Computed values

In experiments on MoSe2 (1H monolayer, P63/mmc), the electron mass is 0.8 m_e (monolayer, temperature dependence of Shubnikov-de Haas oscillation amplitude).
Task: estimate the GGA-PBEsol result for hexagonal MoSe2 (space group P-6m2, hexagonal) (at a pressure of 2 GPa).
Answer: electron effective mass 0.53 m_e

Task: estimate the rSCAN result for trigonal Al6As7In2P (space group P3m1, trigonal).
Answer: hole mass (harmonic mean over directions) 0.286 m_e

Task: estimate the PBEsol+DMFT result for triclinic F6FeGe2 (space group P-1, triclinic).
Answer: largest lasting moment of a d shell in the paramagnet 3.917 μB and largest instantaneous moment of a d shell 3.928 μB

Q: What does r²SCAN give for tetragonal CdPb3Se4 (space group I4/mmm, tetragonal) (at a pressure of 6 GPa)?
A: The change in volume is -8.725 %.

As measured, Ge2O7Y2 (P41212) has a volume of 13.02 Å³/atom (diffraction).
Q: What does MACE-MPA-0 (machine-learned potential) give for monoclinic Ge2O7Y2 (space group C2/c, monoclinic)?
A: The volume is 14 Å³/atom.

In the lab, TaAl3 (I4/mmm) shows a formation enthalpy of -95.3 kJ/mol (298 K, Knudsen effusion mass spectrometry).
Q: What does HSE give for D022 TaAl3 (space group I4/mmm)?
A: The formation energy is -0.4 eV/atom.

Q: What does GGA-PBEsol give for tetragonal GaMoRh6 (space group P4/mmm, tetragonal) (uniaxial strain ε = +2.4% along [100])?
A: The volume is 14 Å³/atom.

Task: estimate the r²SCAN result for trigonal BrCaO6Rh (space group P312, trigonal) (in the SrRhO6Br lattice).
Answer: hole mass (harmonic mean over directions) 1.797 m_e, shear modulus (Hill average) 44.34 GPa, Young's modulus (Hill average) 111.8 GPa, elastic constant C11 216.3 GPa and elastic constant C12 83.92 GPa

In the lab, unstrained O2Ti (brookite, Pbca) shows a band gap of 3.12 eV.
Task: estimate the GFN1-xTB (tight binding) result for brookite O2Ti (+2.25% [001]/[010] shear strain).
Answer: computed smallest direct gap 2.122 eV

Q: What does SCAN give for rhombohedral Cl6LuNa3 (space group R3, rhombohedral)?
A: The hole mass (harmonic mean over directions) is 1.671 m_e.

Task: estimate the DFT-LDA result for tetragonal ordered Hf0.2Ti0.8W (space group P4/mmm, tetragonal).
Answer: volume 16 Å³/atom

Q: What does r2SCAN+rVV10 give for tetragonal Co2Ga2IrNi3 (space group P-4m2, tetragonal) (biaxial ε∥ = +1.5%, (001) plane)?
A: The density of states within about 0.2 eV of the Fermi level is 0.606 states/eV per atom, the spin polarisation near the Fermi level is -52.13 % and the largest spin moment on one atom is 1.811 μB.